PBEsol gives tetragonal Cs3ZnCl5 (I4/mcm) (+1.5% [100] uniaxial strain, lateral dimensions fixed) a total energy per atom referenced to zero strain of 0.230 meV/atom and a longitudinal stress in uniaxial tension (+) or compression (−) of 0.272 GPa.

PBE gives a sheet of SnZnO2 (remark: doubtful) an ionisation energy of 6.41 eV.

PBEsol gives PdAl (Pm-3m) (on the lattice of PdCu) a stiffness matrix element C44 of 120.5 GPa, a ν_VRH of 0.363, a longitudinal sound velocity vl (polycrystalline) of 6.326 km/s, an aggregate shear-wave velocity VS of 2.932 km/s and a θD from elastic constants of 417.3 K.

PBE predicts that monoclinic Y2HfTiO7 (Cm) has a lowest zone-center optical phonon frequency (negative if imaginary) of 32.61 cm-1.

PBEsol predicts that MoNb7N8 (P2/m) has an average volume per atom of 10.4 Å^3/atom.

SevenNet-0 (machine-learned potential) gives rhombohedral Al6P5As (R3) a formation energy of -0.62 eV atom⁻¹.

r2SCAN predicts that orthorhombic ScInN2 (Amm2) has a hole effective mass (harmonic mean over directions) of 0.684 m0.

HSE06@PBE gives a two-dimensional crystal of gallium(II) sulfide (fixed GaSe cell) an electron affinity of 4.48 eV.

PBE predicts that GeSi2N4 (P21/m) has a formation energy of -0.72 eV atom⁻¹.

PBE predicts that orthorhombic zirconium germanate (Cmmm) has a lowest zone-center optical phonon frequency (negative if imaginary) of 115.5 cm-1.

PBEsol gives monoclinic TaNb3P4 (Cc) (ordered, space group Cc, 50% unlike pairs) a formation energy of -1.08 eV atom⁻¹.

PBE predicts that orthorhombic TiTaSi4 (Amm2) has an average volume per atom of 14.7 Å^3/atom.

Experimentally, unstrained Ta2C (P-3m1) has a volume of 13.77 Å³/atom (293 K, diffraction). PW91 gives α-Ta2C (P-3m1) (+1% biaxial strain in the (0001) plane) an average volume per atom of 14.2 Å^3/atom.

GFN1-xTB (tight binding) predicts that trigonal Ge7C (P3m1) has a N(E) within ~0.2 eV of EF of 0.130 states/eV per atom, a stiffness matrix element C11 of 109.2 GPa, a stiffness matrix element C12 of 100.7 GPa, a stiffness matrix element C13 of 58.08 GPa, a stiffness matrix element C33 of 158.6 GPa and a stiffness matrix element C44 of 24.05 GPa.

PET-OMat-S (machine-learned potential) predicts that Cs4PdNiAs4 (C2/m) has a G_Hill of 8.59 GPa, a modulus of elasticity (Hill average) of 21.66 GPa, a ν_VRH of 0.260, a longitudinal sound velocity vl (polycrystalline) of 2.356 km/s, an aggregate shear-wave velocity VS of 1.341 km/s and a θD from elastic constants of 136.2 K.

r2SCAN predicts that trigonal YIn2N3 (P-3m1) (fixed YSc2N3 cell) has a calculated band-gap energy of 1.67 eV.